DFT results

## A15 Nb3Al, +1% uniaxial strain along [110], other dimensions held
PBE results
calculated energy band gap: 0.00 eV
experiment: unstrained Nb3Al (Pm-3n): band gap = 0 eV (a metal, no gap)

## quartz-type GaAsO4, +2% biaxial strain in the (0001) plane, other dimensions held
PBE results
calculated energy band gap: 2.98 eV

## Si2N2O (space group Cmc21), +2% biaxial strain in the (001) plane
PBEsol results
calculated energy band gap: 4.66 eV

## hexagonal Li6NAs (space group P-6m2)
PBEsol results
calculated energy band gap: 0.26 eV

## tetragonal HfSnTe4 (space group I-4), -1.2% biaxial strain in the (001) plane
optB88-vdW results
calculated energy band gap: 0.26 eV

## monoclinic ordered Zr0.5Ti0.5O2 (space group P2_1)
r2SCANh results
calculated energy band gap: 3.79 eV
experiment: Zr0.5Ti0.5O2 (alloy, Pbcn): band gap = 3.65 eV (diffuse reflectance at room temperature)

## SnGeSe4 (space group P-421m)
PBE results
calculated energy band gap: 0.00 eV

## CsCl-type TlI (space group Pm-3m)
PBE results
calculated energy band gap: 1.80 eV
experiment: TlI (Cmcm): band gap = 2.8 eV

## t-HfO2
r2SCAN+rVV10 results
calculated energy band gap: 5.25 eV
experiment: HfO2 (phase not stated): band gap = 5.65 eV (indirect)

## rhombohedral InSe, +2% uniaxial strain along [11-20]
r2SCAN+rVV10 results
calculated energy band gap: 0.53 eV
experiment: unstrained InSe (γ, R3m): band gap = 1.25 eV (single crystal, 298 K, PL peak energy, exfoliated multilayer flake about 20 nm thick, photoluminescence)

## trigonal Lu2O2S (space group P-3m1)
GW (G₀W₀@PBE) results
remark: doubtful
calculated energy band gap: 4.02 eV
experiment: optical gap = 4.48 eV (at an unstated temperature, by diffuse reflectance, on a powder)

## Li2Nb2O3Te3 (space group R3)
r2SCAN results
calculated energy band gap: 0.00 eV

## orthorhombic LiAlHf2O6 (space group Pmm2)
PBE results
calculated energy band gap: 2.29 eV

## tetragonal BaFe2SnO6 (space group P4/mmm), on the lattice of PbFe2SnO6
PBE results
calculated energy band gap: 0.00 eV

## Ca4PBiO (space group I4mm)
WC results
calculated energy band gap: 1.08 eV

## layered LiNiO2, +2.4% biaxial strain in the (0001) plane
PBE results
calculated energy band gap: 0.00 eV
experiment: unstrained LiNiO2 (R-3m): band gap = 0.4 eV (powder)

## monoclinic ordered Hf0.75Zr0.25S1.5Se0.5 (space group Pm), +3% biaxial strain in the (001) plane
LDA results
calculated energy band gap: 0.37 eV

## rhombohedral ordered GaTe0.25Se0.5S0.25 (space group R3m)
r2SCAN results
calculated energy band gap: 0.95 eV

## AgInSe2 (space group I41/amd)
r2SCAN results
calculated energy band gap: 0.00 eV
experiment: AgInSe2 (chalcopyrite, I-42d): band gap = 1.24 eV

## tetragonal Ge2SiN4 (space group I-42d)
r2SCAN results
calculated energy band gap: 3.16 eV

## Pb4SSeTe2 (space group Pm)
rVV10 results
calculated energy band gap: 0.54 eV

## rhombohedral ordered Sc0.8In0.2N (space group R-3m), +3% biaxial strain in the (0001) plane
vdW-DF-cx results
calculated energy band gap: 0.45 eV

## rhombohedral YAl3O6 (space group R3), on the lattice of ScAl3O6
HSE06 results
calculated energy band gap: 7.19 eV

## orthorhombic TiSiO4 (space group Cmmm), at 5 GPa
GW (G₀W₀@PBE) results
calculated energy band gap: 2.90 eV